Calculated properties

Calculations on Ni7GeSb2P2 (#139) with r2SCAN meta-GGA yield a volume of 14.4 Å³ per atom.
With r2SCAN meta-GGA, we obtain for Sc5ZnIn4 (#123) a volume of 21.6 Å³ per atom.
Calculations on SrInI3 (#63) with r2SCAN+rVV10 yield a volume of 41.9 Å³ per atom.
Calculations on Ag2PbPdBr8 (#10) with r2SCAN+rVV10 yield a volume of 28.4 Å³ per atom.
With r2SCAN meta-GGA, we obtain for CsUO2(SeO3)Cl (P21/c) a volume of 22.1 Å³ per atom. In experiments on it, the volume is 21.40 Å³/atom (296 K, diffraction).
With r2SCAN+rVV10, we obtain for TaTe2Br6 (P-1) a volume of 32.5 Å³ per atom. As measured, it has a volume of 32.77 Å³/atom (diffraction).
With r2SCAN meta-GGA, we obtain for Sc4Ta2In3N3 (#15) a volume of 16.3 Å³ per atom.
With r2SCAN meta-GGA, we obtain for Y3Cu8In (#160) a volume of 16.2 Å³ per atom.